LDA predicts that Sc2Ge2Te5 in P-3m1 (-1.6% biaxial strain in the (10-10) plane) has a theoretical E_g of 0.5 eV.
r²SCAN+D3(BJ)-ATM gives ordered Ta0.25Nb0.75O2 in P2/m, monoclinic a theoretical E_g of 0.0 eV.
HSE06 gives Al4As2PSb in Cm, monoclinic a theoretical E_g of 1.5 eV.
AM05 gives ScAlN2 in R-3m a theoretical E_g of 0.7 eV.
PBE predicts that TiSiN in I41md (-0.8% biaxial strain in the (001) plane) has a theoretical E_g of 0.0 eV.
mBJ predicts that Lu2CH2 in I-4m2, tetragonal (on the lattice of Y2CH2) has a theoretical E_g of 1.6 eV.
GFN1-xTB (tight binding) gives Mo2NbS8Ta in Pm, monoclinic (-2.4% uniaxial strain along [010]) a theoretical E_g of 0.0 eV.
PBEsol predicts that ordered In0.5Ga0.5Sb in P3m1, trigonal (+3.6% shear strain between [1-100] and [0001]) has a theoretical E_g of 0.0 eV. In experiments on unstrained In0.5Ga0.5Sb (alloy, F-43m), the band gap is 0.34 eV.
WC gives a free-standing 2D crystal of HfSe6TiZr (+1.5% biaxial strain in its plane) a theoretical E_g of 0.2 eV.
B3PW91 predicts that MoSe2Te2W in P-6m2, hexagonal (-0.75% biaxial strain in the (0001) plane) has a theoretical E_g of 1.2 eV.
PBE gives LiFeAs (lithium iron arsenide) in P4/nmm, tetragonal (no spin) a theoretical E_g of 0.0 eV.
GLLB-SC predicts that Ta2O5 (tantalum pentoxide) in I4/mmm, tetragonal has a theoretical E_g of 3.8 eV. In the lab, Ta2O5 (phase not stated) shows a band gap of 4.2 eV (300 K).
PBEsol predicts that BiMn2O6Sb in R3, rhombohedral (+2.25% biaxial strain in the (0001) plane, other dimensions held) has a theoretical E_g of 0.0 eV.
PBE predicts that rhombohedral cadmium metastannate has a theoretical E_g of 0.7 eV. In experiments on it, the band gap is 3.07 eV (ilmenite).
HSE06 predicts that HgSTeZn in P3m1, trigonal (+0.75% biaxial strain in the (0001) plane) has a theoretical E_g of 0.6 eV.
PBEsol gives Cd2S7SeZn6 in Cm, monoclinic (+1.5% biaxial strain in the (010) plane) a theoretical E_g of 1.2 eV.
PBEsol gives Co5Ru in Amm2, orthorhombic (+3% biaxial strain in the (100) plane, other dimensions held) a theoretical E_g of 0.0 eV.
PBE gives Na2H4NiSe2O10 in P-1 a theoretical E_g of 1.5 eV.
optB88-vdW predicts that β-MoB in Cmcm has a theoretical E_g of 0.0 eV. In the lab, it shows a band gap of 0 eV (β, metallic, no gap).
r²SCAN gives Pb3PtSe7Zr in I4mm, tetragonal a theoretical E_g of 0.0 eV.
PBE predicts that spinel zinc indate has a theoretical E_g of 1.2 eV.
LDA predicts that WMo3Te8 in Imm2 (+2.4% uniaxial strain along [010], other dimensions held) has a theoretical E_g of 0.8 eV.
PW91 gives AlGaO6Sc2 in P-6m2, hexagonal (-1.2% biaxial strain in the (0001) plane) a theoretical E_g of 3.1 eV.
GW (G0W0 from PBEsol) gives tetragonal barium titanate in P4mm, tetragonal (-0.5% uniaxial strain along [001]) a theoretical E_g of 3.4 eV. In the lab, unstrained BaTiO3 (tetragonal, P4mm) shows a band gap of 3.3 eV.
PBE gives GeNi2SiYb in I4mm, tetragonal (+4.5% shear strain between [100] and [001]) (remark: 4f levels left out) a theoretical E_g of 0.0 eV.
PBEsol predicts that BiLi2O6V in R3, rhombohedral has a theoretical E_g of 1.2 eV.
HSE06 gives MgMnSe2 in R3m, rhombohedral (remark: not the ground state) a theoretical E_g of 2.2 eV.
HSE06@PBE gives orthorhombic MgSiN2 in Pna21 (+1.6% biaxial strain in the (001) plane) a theoretical E_g of 5.1 eV. Experiment gives unstrained MgSiN2 (wurtzite-type superstructure, orthorhombic, Pna21) a band gap of 5.6 eV (powder, X-ray absorption and emission spectroscopy).
PBE gives Ru4Ge3Sn in R3 (+2.4% biaxial strain in the (0001) plane) a theoretical E_g of 0.0 eV.
LDA predicts that Sb2SeTe2 in C2/m, monoclinic (+1.5% biaxial strain in the (001) plane, other dimensions held) (remark: doubtful: the gap is so narrow that the bands may be crossed or inverted) has a theoretical E_g of 0.1 eV. Measurements on unstrained Sb2SeTe2 (alloy, R-3m) find a band gap of 0.42 eV (98 K, FTIR).
GLLB-SC gives Zr3Sn3N8 in R-3m a theoretical E_g of 3.4 eV.
HSE06 predicts that GeSi3O8 in C2/m (+2% uniaxial strain along [001]) has a theoretical E_g of 5.8 eV.